Hg7CdTe8 [C2/m], at 0.5 GPa | PET-MAD-S 1.6 (machine-learned potential) | cell volume per atom 29.5 A^3/atom
SnZnCu2S4 [I-4], +2.4% biaxial strain in the (110) plane | hybrid DFT (HSE06) | cell volume per atom 20.8 A^3/atom; vs measured: unstrained SnZnCu2S4 (I-4): volume 20.02 Å³/atom (293 K, diffraction)
bcc W | GFN1-xTB (tight binding) | cell volume per atom 17.1 A^3/atom; vs measured: volume 15.85 Å³/atom (diffraction)
Ni2CaSb2O4Se2 [I4/mmm] | rev-vdW-DF2 | cell volume per atom 16.4 A^3/atom
Al2O3 [C2/m] | PET-MAD-S 1.6 (machine-learned potential) | cell volume per atom 9.1 A^3/atom; vs measured: Al2O3 (R-3c): volume 8.53 Å³/atom (diffraction)
TeAsI [Pm], Pm order with 67% unlike pairs | r2SCAN+D3(BJ) | cell volume per atom 32.8 A^3/atom
TlMnNb6 [Pm-3] | rMS-RPBEl | cell volume per atom 17.4 A^3/atom
CuMgCl3 [R-3] | DFT (r2SCAN) (remark: doubtful: it relaxed to a cell whose proportions differ from the given one's by over 8%) | cell volume per atom 21.1 A^3/atom